DFT results

[G0W0@HSE06] chalcopyrite AgGaSe₂, start: HSE06: least direct gap by G0W0 from HSE06 = 1.84 eV, excess of the least direct gap over the band gap by G0W0 from HSE06 = 0.00 eV [lab value: band gap 1.8 eV (powder, optical band gap)]